Task: estimate the PBEsol result for Ag7Sn [Fm-3m, cubic] (biaxially strained by +0.5% in the (111) plane) (remark: without LO-TO splitting).
Answer: highest Γ-point phonon frequency 172 cm⁻¹

Task: estimate the PBEsol result for cubic CeO2 (uniaxial strain ε = -1.5% along [001]) (remark: without LO-TO splitting).
Answer: highest Γ-point phonon frequency 459 cm⁻¹
Experimentally, unstrained CeO2 (fluorite, Fm-3m) has a highest zone-centre phonon of 465 cm⁻¹.